Simulation summary

| compound | symmetry | case | theory | remark | result | measured |
|---|---|---|---|---|---|---|
| ScSb3O6(PO4)2 | R-3m | - | r²SCAN+rVV10 | - | net magnetic moment μ 0.00 μB/atom | - |
| ordered BaHf0.5Zr0.5O3 | Fm-3m | - | HSE06 hybrid DFT | - | calculated E_g^dir 4.91 eV; calculated E_g^SOC 4.86 eV | - |
| Sr3LaH9 | Pm-3m | - | r2SCAN meta-GGA | - | calculated density 3.47 g cm⁻³; energy above the lowest-energy combination of other phases 77 meV atom⁻¹; cohesive energy 2.93 eV/atom | - |
| CsTbS2 | P63/mmc | (10-11) surface | r²SCAN+rVV10 | - | surface energy γ 0.67 J m-2 | - |
| zirconium diantimonide (ZrSb2) | P4/nmm | - | r²SCAN+rVV10 | - | E_form -0.47 eV/atom | - |
| monoclinic alite (tricalcium silicate) | Cm | - | an estimate of Ce³⁺'s light (r²SCAN+U ΔSCF and a learned potential's force constants, scaled to measurement) | in a strongly distorted host | est. Ce(III) 5d-to-4f transition energy in emission 2.52 eV | - |
| Ti5O9 | Cm | - | r2SCAN meta-GGA | - | bulk modulus K 191 GPa | - |
| Ta3Si2B4 | Immm | - | r2SCAN meta-GGA | - | net magnetic moment μ 0.00 μB/atom | - |
| Na2ZnF4 | Fd-3m | - | HSE06 hybrid DFT | - | calculated VBM–CBM gap 7.23 eV | - |
| ZrZn3 | Pm-3m | - | r2SCAN meta-GGA | - | E_form -0.28 eV/atom | - |
| SiC | P-6m2 | - | r2SCAN meta-GGA | - | calculated density 3.17 g cm⁻³; energy above the lowest-energy combination of other phases 104 meV atom⁻¹; cohesive energy 6.34 eV/atom | SiC (4H, P63mc): density 3.208 g/cm³ (288 K); SiC (phase not stated): cohesive energy 6.15 eV per atom |
| NaNiSi2O6 | C2/c | - | r2SCAN meta-GGA | - | calculated density 3.83 g cm⁻³; cohesive energy 5.55 eV/atom | - |
| Li5Au6Al | P2/m | (001) surface plane | r2SCAN meta-GGA | - | surface energy γ 0.77 J m-2 | - |
| Ta35WN18 | P1 | - | r2SCAN meta-GGA | - | atomic volume 13.2 Å3/atom | - |
| Hf2N2Te | P4_2/mmc | - | r2SCAN meta-GGA | - | calculated density 8.89 g cm⁻³; cohesive energy 6.54 eV/atom | - |
| CaSnN2 | R-3m | - | an estimate of Ce³⁺'s light (r²SCAN+U ΔSCF and a learned potential's force constants) | - | estimated Stokes shift of the Ce³⁺ emission 0.26 eV; predicted full width at half maximum of each of the two Ce³⁺ emission sub-bands at 300 K 223 meV | - |
| SmPt2Ge2 | P4/nmm | - | r2SCAN meta-GGA | - | E_form -0.98 eV/atom | - |
| CdIn2SnN4 | I-42m | - | HSE06+D3 | - | calculated VBM–CBM gap 0.63 eV | - |
| In3TaTe4 | Pnma | - | r²SCAN+rVV10 | - | atomic volume 35.8 Å3/atom | - |
| MgHf7O6N6 | Pa-3 | - | r2SCAN meta-GGA | - | minimum directional electron effective mass 0.60 mₑ; largest principal value of the conduction-band effective mass tensor 0.60 mₑ; energy of the next band above the CBM at the same k-point, relative to the CBM 0.35 eV; minimum interband spacing to the next-higher band over near-edge electron states 0.33 eV; energy separation between the CBM and the opposite-spin conduction band edge 0.00 eV; smallest principal effective mass of holes 1.98 mₑ | - |
| Hf2MnAl3 | R-3m | - | r2SCAN meta-GGA | - | current spin polarisation (positive for majority spin) 0.00 %; ω_p,min over all directions 1.89 eV; maximum directional plasma frequency ω_p,max 2.80 eV; ρλ 23.6 10⁻¹⁶ Ω m²; (ρλ)_min (best transport axis) 16.2 10⁻¹⁶ Ω m²; highest ρλ among the transport axes 30.6 10⁻¹⁶ Ω m² | - |
| KSc(CO3)2 | R-3 | - | r2SCAN meta-GGA | - | E_form -2.27 eV/atom | - |
| bismuth(III) sulfide (Bi2S3) | Fddd | - | HSE06 with spin-orbit coupling | - | calculated VBM–CBM gap 0.94 eV | Bi2S3 (orthorhombic, Pnma): band gap 1.3 eV |
| TiPd3 | P6_3/mmc | - | DFT-LDA | - | bulk modulus K 226 GPa | - |
| Ba6SrPtSn8O24 | Amm2 | - | r²SCANh | - | E_form -2.27 eV/atom | - |
| W2O3(BO3)2 | R-3c | - | HSE06 hybrid DFT | - | calculated VBM–CBM gap 3.26 eV | - |
| TaIrGe | Pnma | - | r2SCAN meta-GGA | - | E_form -0.49 eV/atom | - |
| Ag2SiS3 | P21/c | (11-2) surface | r2SCAN meta-GGA | - | surface energy γ 0.33 J m-2 | - |
| LiCaCd3InO6 | C2 | - | r2SCAN meta-GGA | - | atomic volume 12.5 Å3/atom | - |
| lithium tellurate (Li2TeO4) | P2_1/c | nonmagnetic calculation | r²SCAN+rVV10 | - | E_form -1.71 eV/atom | - |
| HfSb | P2_13 | - | r2SCAN meta-GGA | - | net magnetic moment μ 0.00 μB/atom | - |
| BiHgO2Cl | P2_1/m | - | r²SCAN+D4 | - | atomic volume 19.5 Å3/atom | - |